First-principles data

At the GGA-PBEsol level, monoclinic ordered Hf0.75Zr0.25Si2 (Cm, no. 8) shows a volume of 16.0 Å³/atom.
At the SevenNet-0+D3(BJ) (machine-learned potential) level, orthorhombic GdInO3 (Pnma, no. 62) shows a volume of 13.4 Å³/atom. When GdInO3 (P63cm) is measured, the volume is 14.27 Å³/atom (273 K, diffraction).
According to PET-MAD-S 1.6 (machine-learned potential), hexagonal ZrPo (P63/mmc, no. 194) has a volume of 25.9 Å³/atom. As measured, it has a volume of 24.30 Å³/atom (diffraction).
At the MACE-MPA-0 (machine-learned potential) level, hexagonal DyAgSi (P-62m, no. 189) shows a volume of 20.1 Å³/atom.
At the DFT-LDA level, Nb3Te2Se4 (P1) shows a volume of 22.2 Å³/atom.
According to r²SCAN, Pd2In (C2/m) has a volume of 16.5 Å³/atom.
At the PET-OMat-S (machine-learned potential) level, rhombohedral YNiCuZn (R3m, no. 160) shows a volume of 17.1 Å³/atom.
According to GGA-PBEsol, NbPt7 (Fmmm) has a volume of 15.2 Å³/atom.
According to SevenNet-0 (machine-learned potential), orthorhombic ordered Mg2Si0.5Ge0.5O4 (Pmc21, no. 26) has a volume of 11.0 Å³/atom.
According to rev-vdW-DF2, Ga2SeS (R3m) has a volume of 23.3 Å³/atom.
At the HSE level, monoclinic HfZrO (P2/m, no. 10) shows a volume of 15.5 Å³/atom.
According to GGA-PBEsol, trigonal Ba3Bi2 (P-3m1, no. 164) has a volume of 44.6 Å³/atom.
According to r²SCAN, trigonal SrMgAu2Ge2 (P-3m1, no. 164) has a volume of 21.2 Å³/atom.
At the SevenNet-l3i5 (machine-learned potential) level, monoclinic TaMnFe2Co4As4 (Pm, no. 6) shows a volume of 12.8 Å³/atom.
According to MACE-MPA-0 (machine-learned potential), Sc5TiAs6 (C2/m) has a volume of 20.0 Å³/atom.
At the PET-MAD-S 1.6 (machine-learned potential) level, tetragonal BaAu2InSn (P4/nmm, no. 129) shows a volume of 26.4 Å³/atom.
At the r2SCAN+D3(BJ) level, monoclinic YInSeS2 (Cm, no. 8) shows a volume of 26.3 Å³/atom.
At the PET-OMat-S (machine-learned potential) level, orthorhombic Mn3Fe5Co (Imm2, no. 44) shows a volume of 11.3 Å³/atom.
According to GGA-PBEsol, cubic NaBa2RuO6 (Fm-3m, no. 225) has a volume of 13.7 Å³/atom.
At the GGA-PBEsol level, orthorhombic SrNiAs2 (Cmcm, no. 63) shows a volume of 19.4 Å³/atom.
At the GGA-PBEsol level, ScNi2Ge2 (I4/mmm) shows a volume of 14.7 Å³/atom.
According to GGA-PBEsol, hexagonal BaAu3Bi3 (P63/m, no. 176) has a volume of 27.5 Å³/atom.
According to PET-OMat-S+D3(BJ) (machine-learned potential), MgCdZn3Te5 (R3m) has a volume of 30.4 Å³/atom.
At the HSE level, B1 CoC shows a volume of 7.7 Å³/atom.